PBEsol run on Ga (gallium) [R-3m, No. 166], at 2 GPa finished: volume = 21.2 Å³ per atom [observed: Ga (Cmcm) at ambient pressure: volume = 18.68 Å³/atom (257 K, diffraction)]
MACE-MPA-0 (machine-learned potential) run on Mg2LiAg intermetallic [Fm-3m, No. 225] finished: volume = 18.6 Å³ per atom
HSE06+D3(BJ) run on Nb2CSeTe [Cm] finished: volume = 17.0 Å³ per atom
PET-OMAD-S+D3(BJ) (machine-learned potential) run on Au2ZnSiS4 [Pmn21, No. 31], -2.4% biaxial strain in the (001) plane finished: volume = 18.7 Å³ per atom
PET-OMAD-S (machine-learned potential) run on CdCu [P4/mmm] finished: volume = 15.3 Å³ per atom
GFN1-xTB (tight binding) run on SiGe7 [P-4m2] finished: volume = 24.1 Å³ per atom
optPBE-vdW run on MgLaSn2 intermetallic [P4/mmm, No. 123] finished: volume = 27.5 Å³ per atom
AM05 run on zirconium niobium tungsten nitride Zr3Nb2WN6 [P3m1, No. 156] finished: volume = 10.9 Å³ per atom
SCAN+rVV10 run on vanadium telluride V3Te2 [I4/mmm, No. 139] finished: volume = 19.0 Å³ per atom
HSE06 run on Cu2GaBS4 [I-4, No. 82] finished: volume = 16.5 Å³ per atom
HSE06 run on BaPtSn3 intermetallic [I4mm, No. 107] finished: volume = 26.9 Å³ per atom
PBEsol run on Mg2AsP7 [P1], -1% biaxial strain in the (001) plane finished: volume = 19.5 Å³ per atom
r2SCAN+D3(BJ)-ATM run on B1 calcium oxide finished: volume = 13.6 Å³ per atom [observed: volume = 13.97 Å³/atom (293 K, diffraction)]
MS1 run on lutetium aluminum tantalum oxide LuAlTa2O8 [Cmmm, No. 65] finished: volume = 11.6 Å³ per atom
PBEsol run on barium mercury phosphide Ba2HgP2 [I4/mmm, No. 139] finished: volume = 34.0 Å³ per atom
r2SCAN+D3(BJ) run on AgInSiTe4 [I-4, No. 82] finished: volume = 31.6 Å³ per atom